Simulation summary

- Hf1 Mg1 N2 (110) surface (No. 122), 8.6 Å film: DFT-PBE E$_{vac}$ − E$_{VBM}$ 3.93 eV
- Ba2 Ca3 Hg4 Sr1 (No. 6): MACE-MPA-0 (machine-learned potential) G$_{VRH}$ 9.73 GPa, Hill-averaged Young's modulus 25.55 GPa, highest Γ-point phonon frequency of the simulation cell 131.9 cm-1, mixing energy relative to Sr$_3$Ca$_3$Hg$_4$ and Ba$_3$Ca$_3$Hg$_4$ in the Amm2 structure 2.040 meV atom⁻¹
- O1 Zn1 (10$\bar{1}$0) surface, 8.4 Å film: HSE06@PBE E$_{vac}$ − E$_{VBM}$ 7.24 eV [experiment: ionisation energy 7.82 eV ((10-10) face)]
- Al2 Co1 Cu1 (No. 26): vdW-DF-C09 mean density of states in a window of roughly ±0.2 eV centred on E$_F$ 0.434 states/eV per atom
- SnSi3 (P-3m1), (10-10) surface, 14.0 Å film, hydrogen-capped: MACE-MPA-0 (machine-learned potential) excess energy per unit surface area vs. the bulk and free H$_2$ molecules 0.033 J/m²
- Cl1 Tl1 (No. 225): SevenNet-l3i5 (machine-learned potential) cell volume per atom 34.6 A^3/atom [experiment: Cl1 Tl1 (Pm-3m): volume 29.68 Å³/atom (diffraction)]
- Bi-I: DFT (LDA) cell volume per atom 33.6 A^3/atom [experiment: volume 35.38 Å³/atom (diffraction)]
- C1 Nb1 Ta1 (11$\bar{2}$0) surface (No. 156), 6.3 Å film: DFT-PBE mean nearest-neighbour (NN) spacing 2.117 Å, extent of the slab's atomic coordinates along the surface normal 4.584 Å, minimum nearest-neighbour distance 2.084 Å